First-principles data

compound  space group  case  expt.  theory  remark  result
Sr₂MnCu₃As₄  P4̄m2  gold-on-copper substitution (5-fold site), 16.7% Au doping  -  HSE12s  not the ground state  mean density of states in a window of roughly ±0.4 eV centred on EF 0.103 states/eV per atom; spin polarization near the Fermi level 11.32 %; cell spin magnetic moment 9.894 μB; highest spin magnetic moment among all atomic sites 4.573 μB
Sc₃Se  Pnma  -  -  SCAN+rVV10  -  mean density of states in a window of roughly ±0.4 eV centred on EF 0.931 states/eV per atom
Ti3Al7  P-1  In substituting for Al (site 3 of 4), 1 in 21  -  HSE06  -  mean density of states in a window of roughly ±0.4 eV centred on EF 0.347 states/eV per atom
ZrRh₆Ge₄  P6̄m2  -  -  LDA  -  mean density of states in a window of roughly ±0.4 eV centred on EF 0.465 states/eV per atom
Sn4S3SeTe4  P3m1  -  -  r²SCAN+rVV10  -  mean density of states in a window of roughly ±0.4 eV centred on EF 0.256 states/eV per atom
Nb₅Mo₅Si₆  P1  neutral vacancy on the silicon sublattice (site 4 of 5), 32-atom host supercell  -  HSE12s  -  mean density of states in a window of roughly ±0.4 eV centred on EF 0.463 states/eV per atom
Mg₂ScPd  Cmcm  -  -  MS-PBEl  -  mean density of states in a window of roughly ±0.4 eV centred on EF 0.622 states/eV per atom
Ba₄Ru₃O₁₀  Cmce  -  ordered moment = 1 μB (for Ru, roughly, the largest, on the Ru at the trimers' ends)  r²SCAN+rVV10  -  mean density of states in a window of roughly ±0.4 eV centred on EF 0.325 states/eV per atom; spin polarization near the Fermi level -54.35 %; highest spin magnetic moment among all atomic sites 1.070 μB
WSi₄C₅  R3m  vanadium-on-tungsten substitution, 1 in every 4 substituted  -  r²SCAN  -  mean density of states in a window of roughly ±0.4 eV centred on EF 0.204 states/eV per atom
Ru₄Au₅  I4/mmm  -  -  HSE06  -  mean density of states in a window of roughly ±0.4 eV centred on EF 0.742 states/eV per atom
Mn2Ni5Si  Pbam  neutral Ni-on-Mn antisite, 32-atom cell  -  PBEsol  -  mean density of states in a window of roughly ±0.4 eV centred on EF 0.698 states/eV per atom; spin polarization near the Fermi level 1.42 %; cell spin magnetic moment 32.28 μB; highest spin magnetic moment among all atomic sites 3.287 μB
TiCoAl  Cmcm  neutral titanium on the aluminum site, 36-atom host supercell  -  r²SCAN  -  mean density of states in a window of roughly ±0.4 eV centred on EF 0.761 states/eV per atom
La2Rh4Ge3Si  P-4m2  neutral Ge-on-Rh antisite (site 1 of 3), 40-atom cell  -  r²SCAN  -  mean density of states in a window of roughly ±0.4 eV centred on EF 0.585 states/eV per atom
CaZn4Al2  I4/mmm  -  -  r²SCAN+SOC  -  mean density of states in a window of roughly ±0.4 eV centred on EF 0.369 states/eV per atom
HfZrMoZn  F4̄3m  -  -  r²SCAN  -  mean density of states in a window of roughly ±0.4 eV centred on EF 0.746 states/eV per atom
ErPd3S4  Pm-3n  neutral Pd interstitial, 32-atom cell  -  r²SCAN  -  mean density of states in a window of roughly ±0.4 eV centred on EF 0.511 states/eV per atom; spin polarization near the Fermi level -52.60 %; cell spin magnetic moment 10.91 μB; highest spin magnetic moment among all atomic sites 2.698 μB